Computed values

Measurements on C6H11Cl3O2 (P21/c) at ambient pressure find a volume of 10.42 Å³/atom (223 K, diffraction). HSE06+D3 gives monoclinic C$_6$H$_{11}$Cl$_3$O$_2$ in #14 (at p = 4 GPa) a mean atomic volume of 8.5 Å^3/atom.

HSE03+SOC gives tetragonal Hf$_4$Ru$_3$Zn in #123 a mean atomic volume of 17.1 Å^3/atom.

HSE06 gives monoclinic MgCdZn$_4$O$_6$ in #8 a mean atomic volume of 12.7 Å^3/atom.

HSE06 predicts that tetragonal Cs$_3$TcO$_4$ in #121 has a mean atomic volume of 24.8 Å^3/atom.

MACE-MPA-0 (machine-learned potential) predicts that monoclinic Mg$_3$ZnSe$_3$Te in #6 has a mean atomic volume of 27.9 Å^3/atom.

PBEsol gives orthorhombic Hf$_5$Pd in #65 a mean atomic volume of 20.0 Å^3/atom.

PBEsol predicts that MgCdHg2Te4 in I-4m2 has a mean atomic volume of 27.1 Å^3/atom.

As measured, AgGaS2 (I-42d) has a volume of 21.15 Å³/atom (diffraction). SevenNet-l3i5 (machine-learned potential) gives orthorhombic AgGaS$_2$ in #38 a mean atomic volume of 22.7 Å^3/atom.

SevenNet-l3i5 (machine-learned potential) predicts that rhombohedral V$_3$W$_3$Sb$_2$ in #155 has a mean atomic volume of 15.9 Å^3/atom.

PBEsol gives tetragonal CaNiO$_2$ in #123 a mean atomic volume of 11.1 Å^3/atom.

r2SCAN+SOC predicts that tetragonal ZrIr$_6$Al in #123 has a mean atomic volume of 14.8 Å^3/atom.

PET-MAD-S 1.6 (machine-learned potential) predicts that ScB4N5 in Imm2 has a mean atomic volume of 7.2 Å^3/atom.